Fe2CoPd (P4/mmm, #123), (001)-plane biaxial strain: -1.5%, cell clamped out of plane; DFT-PBE; net magnetization: 1.9 μ_B/atom
Pb2NbZrO6 (Fm-3m, #225); DFT-PBEsol (remark: doubtful: it includes the strain energy of another functional's geometry); formation enthalpy: -2.3 eV/atom
θ-Al2O3 (C2/m), +3% biaxial strain in the (001) plane; DFT-PBE; V/N: 10 Å^3/atom; vs expt.: unstrained Al2O3 (C2/m): volume 9.37 Å³/atom (diffraction)
SnPbSi14 (P-42m, #111); PET-OMat-S (machine-learned potential); C44: 58.18 GPa
CaTa2O6 (P4_2/mnm, #136); SevenNet-0 (machine-learned potential); lowest optical phonon frequency at Γ (imaginary shown as negative): 31.56 cm⁻¹
TiCo (P4/nmm); vdW-DF2 (remark: doubtful: it includes the strain energy of another functional's geometry); formation enthalpy: -0.1 eV/atom; vs expt.: TiCo (Pm-3m): formation enthalpy -82.6 kJ/mol, or -0.428 eV/atom (298 K, direct synthesis calorimetry)
SiGe (Pmma, #51), -0.8% uniaxial deformation along [001]; DFT-PBE; lowest optical phonon frequency at Γ (imaginary shown as negative): 98.20 cm⁻¹
LuAlO3 (R3c, #161); HSE06@PBE; theoretical band gap: 7.0 eV
SnSiC2 (P63mc), -0.5% uniaxial strain along [0001]; WC (remark: doubtful: it includes the strain energy of another functional's geometry); strain-induced change in total energy: 0.266 meV atom⁻¹
RuCoNi (P3m1, #156), ε_biax = +2% in the (0001) plane; DFT-PBEsol; lattice constant a: 2.608 Å; unit-cell edge length c: 6.043 Å; theoretical density: 10.20 g/cm³; average nearest-neighbour interatomic distance: 2.482 Å; minimum distance from Co to its nearest neighbors: 2.468 Å; maximum distance from Co to its first-shell neighbors: 2.608 Å
Mg2TlIn (F-43m, #216); DFT-r2SCAN; V/N: 25 Å^3/atom
TaTiV2O8 (Cm, #8), ε_biax = -2% in the (001) plane; DFT-PBEsol; largest atomic spin magnetic moment: 1.038 μB; mean in-plane stress σ∥ (positive = tensile): -7.662 GPa
In2AlAs3 (P3m1, #156); DFT-r2SCAN; Debye temperature (elastic): 285.9 K
wurtzite CdS (P63mc), +2% uniaxial strain along [11-20]; DFT-PBEsol (remark: without LO-TO splitting); ω_max(Γ): 296 cm⁻¹; vs expt.: CdS (F-43m): highest zone-centre phonon 246 cm⁻¹ (film, 4.1 nm, 100 K, in situ resonant Raman)
Ga5AlAs6 (Cm); revPBE; V/N: 25 Å^3/atom
RuSe2 (Pnnm, #58), -0.8% uniaxial deformation along [010]; DFT (LDA); theoretical minimum direct band gap: 1.114 eV
EuGe2-type CaSi2 (P-3m1), -2.25% biaxial strain in the (11-20) plane; DFT-PBEsol; density of states within about 0.2 eV of the Fermi energy: 0.219 states/eV per atom; average band velocity magnitude at EF: 6.456 10⁵ m/s; mean in-plane stress σ∥ (positive = tensile): -2.508 GPa
WNbS2Te2, two-dimensional crystal; DFT-PBE (remark: doubtful: it includes the strain energy of another functional's geometry); formation enthalpy: -0.6 eV/atom
K2HN (R3m, #160); DFT-PBE; theoretical band gap: 0.5 eV
InAlNSb (P3m1); PET-OMat-S (machine-learned potential) (remark: without LO-TO splitting); ω_max(Γ): 642 cm⁻¹
FeMo (Pm-3m); MACE-MPA-0 (machine-learned potential); Voigt–Reuss–Hill shear modulus: 35.21 GPa; E_VRH: 99.63 GPa; C11: 201.9 GPa; C12: 191.8 GPa; C44: 94.33 GPa; νH: 0.415
ZnO (P6_3mc, #186); PET-OMAD-S (machine-learned potential); lowest optical phonon frequency at Γ (imaginary shown as negative): 61.96 cm⁻¹
WSeTe, two-dimensional crystal, uniaxial strain of -1% in the sheet plane, transverse to the shortest primitive vector; GLLB-SC; direction-averaged hole mass mh (harmonic mean): 0.449 mₑ
MnCoS2 (R-3m, #166), -2% uniaxial deformation along [0001]; DFT-PBEsol; theoretical band gap: 0.0 eV